Q: What does vdW-DF2 give for Mg2Si (magnesium silicide) [Fm-3m, cubic]?
A: The ΔH_f is -0.2 eV/atom.
In experiments on it, the formation enthalpy is -67 kJ/mol, or -0.23 eV/atom.